First-principles data

orthorhombic Cr2B, +4.5% uniaxial deformation along [100] / DFT-PBEsol / volume 9.4 Å³ per atom [experiment: unstrained Cr2B (I4/mcm): volume 9.67 Å³/atom (diffraction)]
LiMgPtSb [F-43m] / rMS-RPBEl / volume 17.1 Å³ per atom
tetragonal YPd5Al2 [I4/mmm], pressure: 10 GPa / DFT-r2SCAN / volume 14.8 Å³ per atom
orthorhombic CoGaAl2 [Cmcm], ε_biax = -1% in the (010) plane / PET-OMat-S (machine-learned potential) / volume 14.2 Å³ per atom